crystal, symmetry, system, measured, theory, remark, calculated band gap Eg [eV]
Janus SnSSe, -, "sheet, 3 monolayers", "SnSSe (alloy, P-3m1): band gap 1.59 eV (nanostructure, diffuse reflectance)", HSE06@PBE, -, 1.26
ordered Cd0.2Zn0.8S, R3m, -, "Cd0.2Zn0.8S (alloy, F-43m): band gap 3.25 eV (film, 190 nm, optical absorption)", B3LYP+D4, -, 3.08
Pt3PdBi8 intermetallic, R-3, -, -, PW91, -, 0.00
hcp Ru, P63/mmc, "(11-20) surface, 6.8 Å film", "bulk Ru (hexagonal, P63/mmc): band gap 0 eV (a metal, no gap)", PBEsol, -, 0.00
La2AgCuSe4 (lanthanum silver copper selenide), Pma2, -, -, r2SCAN+D4, -, 1.29
KHgAs (potassium mercury arsenide), P6_3/mmc, -, "band gap 0.14 eV (single crystal, thermal activation fit of resistivity)", r2SCAN, -, 0.00
Zr2GeSi3N8, Pm, -, -, PBEsol, -, 1.89
NaLiAl2S4 (sodium lithium aluminum sulfide), P3m1, -, -, HSE06@PBE, -, 1.39
AlNbO4, Pbcn, -, -, HSE06, -, 4.24
LuVAs2Cl2, Pm, "sheet, 2 monolayers", -, vdW-DF-C09, -, 0.41
cubic BAs, -, -, band gap 1.82 eV (zincblende), PBEsol+D3, -, 1.16
TaW, -, "(100) film, about 10 Å thick, with Nb for the outermost Ta", -, LDA, -, 0.00
Ge2NBr, Pmn2_1, "sheet, 1-layer", -, HSE06@PBE, -, 1.45
TaNbMo2O11 (tantalum niobium molybdenum oxide), R3m, -, -, HSE06@PBE, -, 4.18
3R-MoS2, R3m, "sheet, 2 layers", -, HSE06@PBE, -, 1.77
Rb2PdC2, P-3m1, -, "optical gap 2.77 eV (at the absorption edge's inflection point, at an unstated temperature, by diffuse reflectance, on a powder)", PBE, -, 1.71
orthorhombic LaTiO3, -, "(001) surface plane, t_film = 5.5 Å", "bulk LaTiO3 (Pnma): band gap 0.2 eV (300 K, optical conductivity)", PBEsol, -, 0.00
PbFCl-type YOCl, -, -, -, PBEsol, -, 5.00
t-BaSnF4, -, -, -, HSE06@PBE, -, 4.47
hcp Zn, P6_3/mmc, "(0001) surface plane, t_film = 21.6 Å", "bulk Zn (P63/mmc): band gap 0 eV (a metal, no gap)", PBE, -, 0.00
ZrTiSi4, Amm2, "(010) surface, 5.4 Å film", -, r2SCAN, -, 0.00
Cd2ZnS3 (cadmium zinc sulfide), P3m1, "(11-20) surface plane, t_film = 4.1 Å", -, PBE, -, 2.26
rock-salt AlAs, Fm-3m, -, "AlAs (zinc blende, F-43m): band gap 2.2 eV (300 K)", r2SCAN, -, 0.00
L12 Au3Ni, -, "(111) surface plane, t_film = 11.5 Å", -, PBE, -, 0.00
BN, P-6m2, "sheet, 5 monolayers", "BN (P-6m2): optical gap 5.83 eV (film, 1 layer, UV-vis absorption)", HSE06@PBE, -, 5.70
BaCP2, R-3m, -, -, HSE06@PBE, -, 1.26
InGa2AlO6 (indium gallium aluminum oxide), R3, -, -, PW91, -, 2.37
Zn2SSe, P3m1, "(11-20) surface, 3.9 Å film", -, HSE06@PBE, -, 4.02
La2OSeS, Pmn2_1, -, -, vdW-DF-cx, -, 1.87
ordered Na1.5Li1.5Sb, P3m1, "(11-20) surface plane, t_film = 5.1 Å", -, HSE06@PBE, "doubtful: the k-mesh, or the interpolation on it, may be too coarse", 0.95
ordered CdS0.5Te0.5, P3m1, "(11-20) surface plane, t_film = 4.3 Å", -, PBE+D3(BJ), -, 2.54
Sb3GaSeS3Te2, -, sheet, -, HSE06, -, 0.83